Simulation summary

[MACE-MPA-0 (machine-learned potential)] Zr₂Y₂Se₇ (space group C2/m): formation energy = -1.43 eV per atom
[optB86b-vdW] C₂N₂O (space group Cmce) (remark: doubtful): hole mass (harmonic mean over directions) = 2.381 m_e
[DFT-PBEsol] CuZn₅SiO₈ (space group Immm) (remark: doubtful: two programs disagree under PBEsol): largest spin moment on one atom = 0.489 μB
[DFT-r2SCAN] GaAgU (space group P6₃/mmc): formation energy = -0.17 eV per atom
[rev-vdW-DF2] ordered Bi₂S₁.₅Te₁.₅ (space group Cm), -3% biaxial strain parallel to (0001) (remark: doubtful: it relaxed to a cell whose proportions differ from the given one's by over 8%): volume = 29.3 Å³ per atom
[HSE06+D3(BJ)] C₁₀H₆Br₂AgI₄N₂ (space group P1̄), P = 1 GPa: volume = 16.6 Å³ per atom
[MACE-MPA-0 (machine-learned potential)] Ir₈Si (space group I4/mmm): bulk modulus = 384 GPa
[HISS] ordered Mg₀.₇₅Zn₀.₂₅Se₀.₇₅Te₀.₂₅ (space group Pm): calculated smallest direct gap = 3.263 eV
[DFT-HSE06] CdLiCsSe₂ (space group Cm): formation energy = -1.17 eV per atom
[MACE-MPA-0 (machine-learned potential)] pyrite-type PtO₂, -1.2% biaxial strain parallel to (111): volume = 10.3 Å³ per atom
[PET-MAD-S 1.6 (machine-learned potential)] CuAu₃ (space group I4/mmm): volume = 16.3 Å³ per atom [experiment: CuAu3 (Pm-3m): volume = 17.07 Å³/atom (diffraction)]
[BEEF-vdW] AlCoRuW (space group Pmmm): net magnetic moment = 0.42 μB per atom
[DFT-HSE06] U₂KTe₆ (space group Immm), uniaxially strained by +0.75% along [001]: net magnetic moment = 0.44 μB per atom
[DFT-r2SCAN] ScPb2NbO6 (space group Amm2): formation energy = -2.56 eV per atom
[HSE06+D3] C₃I₃N₃ (space group R3̄c), P = 3 GPa: calculated band gap = 3.30 eV
[revTPSS] 4H-Ag (space group P63/mmc), -1% uniaxial strain along [0001] (remark: doubtful: the k-mesh, or the interpolation on it, may be too coarse): energy relative to the unstrained cell = 0.904 meV/atom, uniaxial stress, positive in tension = -1.822 GPa
[DFT-HSE06] SnO₂ (space group Fd3̄m), under uniaxial strain of -3.6% in the [110] direction, other dimensions fixed: calculated smallest direct gap = 3.822 eV, energy relative to the unstrained cell = 12.83 meV/atom, uniaxial stress, positive in tension = -7.471 GPa [experiment: unstrained SnO2 (P42/mnm): band gap = 3.62 eV (300 K)]
[DFT-HSE06] CdCa₃S₄ (space group Pmmm): mean electron effective mass = 0.27 electron masses
[DFT-r2SCAN] FeAl5 (space group P-62m): net magnetic moment = 0.13 μB per atom
[DFT-HSE06] ZrAu₃NaTe₄ (space group P4̄2m): volume = 30.7 Å³ per atom
[DFT-r2SCAN] Co₄MoSc₃ (space group P4/mmm): net magnetic moment = 0.43 μB per atom
[PET-OMat-S (machine-learned potential)] Al₄AgNi₂ (space group I4mm): lowest optical phonon at the zone centre (negative if imaginary) = 104.0 cm⁻¹
[PET-MAD-S 1.6 (machine-learned potential)] AuAgK₂Rb₂As₂ (space group Pm): lowest optical phonon at the zone centre (negative if imaginary) = 31.53 cm⁻¹
[PET-MAD-S 1.6+D3(BJ) (machine-learned potential)] BiAs2Te3 (space group P-3m1): volume = 29.3 Å³ per atom
[GAM] Al₂Cu₃CoHf₂ (space group P3m1), uniaxially strained by +1.6% along [112̄0]: volume = 15.3 Å³ per atom
[DFT (LDA)] CO₂-III (space group Cmce), uniaxially strained by -2.4% along [100]: calculated smallest direct gap = 6.771 eV
[DFT-r2SCAN] TaSrH₇ (space group P2₁/m) (remark: doubtful): hole mass (harmonic mean over directions) = 1.326 m_e
[DFT-PBEsol] Ti₃Si (space group Pm3̄n): bulk modulus = 141 GPa
[PET-OMat-S (machine-learned potential)] BiAuS₂ (space group R3̄m): formation energy = -0.05 eV per atom
[CHGNet 0.3.0 (machine-learned potential)] Cu₂BaSe₂ (space group Pnma): volume = 22.3 Å³ per atom [experiment: volume = 21.75 Å³/atom (diffraction)]
[DFT-HSE06] Pb4GeS2Se3 (space group R-3m), -1% biaxial strain in the (11-20) plane: calculated smallest direct gap = 0.621 eV, energy relative to the unstrained cell = 1.854 meV/atom, mean in-plane stress, positive in tension = -1.129 GPa
[MACE-MPA-0 (machine-learned potential)] SnSc₂MgO (space group P4/mmm): lowest optical phonon at the zone centre (negative if imaginary) = -39.87 cm⁻¹